DFT results

* CsPrS₂ (space group No. 166): r2SCAN, averaged at 300 K, over all directions mean hole mass 1.11 mₑ
* (201̄) LaNiGa surface (space group No. 14), spin polarisation off: DFT (r2SCAN) surface energy 1.1 J/m2
* AgZnGaTe₃ (space group No. 8): DFT (r2SCAN) calculated least direct gap 0.47 eV
* K₂NaGaP₂ (space group No. 72): hybrid DFT (HSE06) volume 26 Å³/atom [expt.: volume 25.56 Å³/atom (diffraction)]
* (0001) CdSb₂O₆ surface (space group No. 162): DFT (r2SCAN) (remark: may be polar) surface energy 1.7 J/m2
* (411) Ca₈La surface (space group No. 139): DFT (r2SCAN) work function 2.9 eV
* ordered Cd₀.₂₅Zn₀.₇₅S (space group No. 215): r2SCAN+rVV10 density 4.39 g/cm³, energy above competing phases 17 meV/atom, cohesive energy 3.23 eV/atom
* Y₆O (space group No. 62): DFT (r2SCAN) elongation of the equilibrium shape 1, flatness of the equilibrium shape 1.05, share of the equilibrium shape on its main form of face 16 %, mean surface energy of the equilibrium shape 1.041 J/m², formation energy of a 5 nm particle -0.628 eV per atom, sphericity of the equilibrium shape 0.96
* Ca7Mg24NiO32 (space group Fmmm): r2SCAN0 calculated band gap 7.1 eV
* Cd2ZnSe3 (space group Cmc21): DFT (r2SCAN) magnetic moment 0.0 μB/atom
* digallium tritelluride (space group No. 9): hybrid DFT (HSE06) formation energy -0.4 eV/atom [expt.: Ga2Te3 (α, F-43m): formation enthalpy -239 kJ/mol]
* BaAl2Si2O8 (space group C2/c): DFT (r2SCAN) shear modulus 38 GPa, Young's modulus 101 GPa [expt.: Young's modulus 100 GPa (celsian, 298 K, flexure modulus)]
* lutetium(III) iodide (space group No. 194): r2SCAN+rVV10 volume 47 Å³/atom
* Rh2InSi (space group Pmmn): r2SCAN+rVV10 magnetic moment 0.0 μB/atom
* (231) ordered Mg₀.₈Hg₀.₂ surface (space group No. 87): DFT (r2SCAN) work function 3.8 eV
* Cs₂ZnZrSe₄ (space group No. 70): hybrid DFT (HSE06) calculated least direct gap 3.43 eV, calculated band gap with spin-orbit coupling 3.42 eV
* tribarium tungstate (space group No. 225): hybrid DFT (HSE06) magnetic moment 0.0 μB/atom
* (101) LaNiGa₂ surface (space group No. 65), spin polarisation off: DFT (r2SCAN) surface energy 1.3 J/m2
* (0001) lanthanum surface (space group No. 194): DFT (r2SCAN) surface energy 0.8 J/m2
* (210) RhAsSe surface (space group No. 198): DFT (r2SCAN) surface energy 1.4 J/m2
* (010) BaSnS₂ surface (space group No. 14): DFT (r2SCAN) surface energy 0.2 J/m2
* LiN2 (space group P63/mmc): r2SCAN+rVV10 shear modulus 39 GPa, Young's modulus 95 GPa
* Sc2V2C3 (space group C2/m): r2SCAN+rVV10 magnetic moment 0.0 μB/atom
* ZrNi₂Si₂ (space group No. 139), Fᵢ: DFT (r2SCAN) binding energy of one added F atom 0.03 eV, volume that one added F atom takes up 12.3 Å³, change of the cell's net moment with one F atom added 0.00 μB